Calculated properties

compound; symmetry; case; method; result; measured
NaCl-type mercuric sulfide; -; -; PBE; incompressibility 67 GPa; HgS (α (cinnabar), P3121): bulk modulus = 19.4 GPa (298 K)
Zn4Bi2S; P4/mmm; -; PBE; volume 25.6 Å³ per atom; -
orthorhombic stannous bromide; Pnma; -2.4% biaxial strain parallel to (001); HSE06@PBE; theoretical min. direct gap 3.014 eV; unstrained SnBr2 (Pnma): band gap = 3.4 eV (powder, 300 K, diffuse reflectance)
orthorhombic ordered In0.75Ga0.25As; Pmm2; -; RPBE; volume 28.9 Å³ per atom; -